First-principles data

When Mg7In5(31-3) surface (C2/m, #12) is calculated with DFT (r2SCAN), the work function is 3.75 eV.
We ran hybrid DFT (HSE06) on Ba2HOI (P3m1, #156) and found that its theoretical minimum vertical gap between the valence and conduction bands is 4.59 eV.
When Fe7Al (Fm-3m, #225) is calculated with DFT (r2SCAN), the density is 7.12 g/cm3, the ΔE vs. competing phases is 80 meV per atom, the cohesive energy is 4.55 eV/atom and the density of states at the Fermi level is 0.61 per eV per atom.
We ran the RPA on the volume (on r²SCAN's orbitals) on RbLiTe (P4/nmm) and found that its RPA equilibrium volume is 31.46 Å³/atom.
We ran DFT (r2SCAN) on ZrTi2(11-22) surface (P6/mmm, #191) and found that its surface energy is 1.92 J m-2.
When Mg4Pd3Cu (R-3m, #166) is calculated with DFT (r2SCAN), the formation enthalpy is -0.55 eV/atom.
When Li3OBr (P63/mmc) is calculated with hybrid DFT (HSE06), the theoretical energy band gap is 3.15 eV.
We ran HSEsol on K2MgSiSe4 (I-42m, #121) and found that its theoretical energy band gap is 3.70 eV.
When Ca4CuIn12 (Im-3m) is calculated with DFT (r2SCAN), the density is 6.23 g/cm3, the ΔE vs. competing phases is 54 meV per atom, the cohesive energy is 2.79 eV/atom and the density of states at the Fermi level is 0.44 per eV per atom.
When Pd(AsF6)2(001) surface (P-1, #2) is calculated with r²SCAN+rVV10, the ionization potential (IP) is 9.98 eV.
We ran r²SCAN+rVV10 on the (110) surface of SiSe (Fm-3m) (remark: perhaps lowered by a distortion) and found that its surface energy is 0.38 J m-2.
When ordered InAs0.5P0.5 (P-4m2, #115) is calculated with hybrid DFT (HSE06), the theoretical energy band gap is 0.89 eV.
When Ruddlesden-Popper Ba2SnO4 is calculated with r²SCAN+rVV10, the average volume per atom is 16.2 Å³/atom. Measurements on it find a volume of 16.17 Å³/atom (diffraction).
We ran r²SCAN+rVV10 on wurtzite HgSe(11-20) surface and found that its surface energy is 0.27 J m-2.
We ran DFT (r2SCAN) on Y4Cd3In (R-3m, #166) and found that its shear modulus G is 33 GPa and its E-modulus is 84 GPa.
We ran diffusion Monte Carlo on cohesion (with LDA's fixed nodes) on CsBaF3 (R3c, #161) and found that its DMC cohesive energy is 4.63 eV/atom.
When Ba2P2O7 (Pnma) is calculated with DFT (r2SCAN), the average volume per atom is 16.5 Å³/atom. In the lab, it shows a volume of 16.36 Å³/atom (296 K, diffraction).
We ran r²SCAN+U on LiTiVO4 (Imma, #74) and found that its magnetic moment per atom is 0.00 μB per atom.
We ran r²SCAN+rVV10 on C4N4Te (P2_12_12_1, #19) and found that its shear modulus G is 6 GPa and its E-modulus is 16 GPa.
We ran r²SCAN+rVV10 on Li4CaSb2 (R-3m) and found that its shear modulus G is 30 GPa and its E-modulus is 69 GPa.
When Sr9Ag2Zn4O14 (C2/m, #12) is calculated with DD-r²SCANH with spin-orbit coupling, the DD-r2SCANH minimum direct gap minus fundamental gap is 0.13 eV.
When WIr2(103) surface (Pnma, #62) is calculated with DFT (r2SCAN), the work function is 5.02 eV.
We ran hybrid DFT (HSE06) on Ti2Si2O7 (C2/m, #12) and found that its magnetic moment per atom is 0.00 μB per atom.
When Mg3BN3 (P4/mmm) is calculated with DFT (r2SCAN), the formation enthalpy is -0.97 eV/atom.